When a neutral S vacancy (site 1 of 3) in PbSn2S3 (P-1) (36-atom cell, from the pure elements) is calculated with r²SCAN, the formation enthalpy is 2.14 eV.
When Al substituting for Ga in beta-GaS (P63/mmc) (1 in 16) is calculated with DFT-LDA, the computed max. energy gap near EF is 1.440 eV and the computed occupied-unoccupied gap is 1.440 eV. In experiments on undoped GaS (beta polytype, hexagonal, P63/mmc), the band gap is 2.53 eV (300 K, photomodulated reflectance).